{"compound": "intermetallic NiTi3", "space_group": "R-3m", "method": "EAM (force field)", "V/N [Å³/atom]": 16}
{"compound": "Sc2F3Cl3", "space_group": "P-6m2", "method": "r²SCAN+rVV10", "V/N [Å³/atom]": 16}
{"compound": "Sr2N (strontium nitride)", "space_group": "R-3m", "system": "+1.6% [0001] uniaxial strain", "method": "WC", "V/N [Å³/atom]": 28}
{"compound": "ordered PbSe0.5Te0.5", "space_group": "P3m1", "method": "PBEsol", "V/N [Å³/atom]": 39}
{"compound": "rutile SnO2", "space_group": "P42/mnm", "system": "+1.5% uniaxial strain along [001]", "method": "PBEsol", "V/N [Å³/atom]": 12, "measured": "unstrained SnO2 (P42/mnm): volume = 11.97 Å³/atom (diffraction)"}
{"compound": "Pd3Cd7", "space_group": "Im-3m", "method": "r²SCAN", "V/N [Å³/atom]": 21}
{"compound": "TlCu3O2 (thallium copper oxide)", "space_group": "R-3m", "method": "PBE", "V/N [Å³/atom]": 18}
{"compound": "intermetallic Zr3Cu", "space_group": "Pm-3m", "system": "-1% [111] uniaxial strain", "method": "MEAM (force field)", "V/N [Å³/atom]": 20}
{"compound": "intermetallic MnFe2Pt9", "space_group": "P4/mmm", "method": "MACE-MPA-0 (machine-learned potential)", "V/N [Å³/atom]": 15}
{"compound": "La2CH2", "space_group": "I-4m2", "method": "PET-OMat-S (machine-learned potential)", "V/N [Å³/atom]": 26}
{"compound": "MgZn2O3 (magnesium zinc oxide)", "space_group": "C2", "method": "PBEsol", "V/N [Å³/atom]": 12}
{"compound": "ZrTiTa4Si12 (zirconium titanium tantalum silicide)", "space_group": "P2", "method": "PBEsol", "V/N [Å³/atom]": 14}
{"compound": "Ga3N2Sb", "space_group": "P3m1", "method": "r²SCAN+rVV10", "V/N [Å³/atom]": 16}
{"compound": "V3C2F", "space_group": "P-4m2", "system": "biaxially strained by +1.2% in the (001) plane", "method": "PBE", "V/N [Å³/atom]": 11}
{"compound": "Cs2Ag4Cl4IBr", "space_group": "Pm", "system": "-1.6% [001] uniaxial strain", "method": "CHGNet 0.3.0 (machine-learned potential)", "V/N [Å³/atom]": 34}
{"compound": "GeSi2C2", "space_group": "R3m", "system": "P = 3 GPa", "method": "rev-vdW-DF2", "V/N [Å³/atom]": 13}